| Formula | Space group | experiment | Method | Volume per atom [A^3/atom] |
|---|---|---|---|---|
| hexagonal Al2AsTe | P63/mmc | - | r2SCAN | 27.8 |
| tetragonal K2NpO4 | I4/mmm | - | PBE | 17.9 |
| tetragonal NdRh2Si2 | I4/mmm | volume = 16.74 Å³/atom (diffraction) | r2SCAN | 17.0 |
| cubic Os3Si4As3 | Im-3m | - | r²SCAN+rVV10 | 15.5 |
| tetragonal ScAsS | P4/nmm | - | PBE | 18.4 |
| cubic GdNi2 | Fd-3m | - | r2SCAN | 15.2 |
| ScMn6Ge4Sb2 | P6/mmm | - | r2SCAN | 16.1 |
| rhombohedral Hf2SiTe2 | R3m | - | r²SCAN+rVV10 | 26.0 |